With RPA, we obtain for CrB-type PtHf (r2SCAN-optimized structure) a formation energy from the elements of -1.1 eV per atom. When it is measured, the formation enthalpy is -226 kJ/mol (experimental value quoted from Gachon et al.).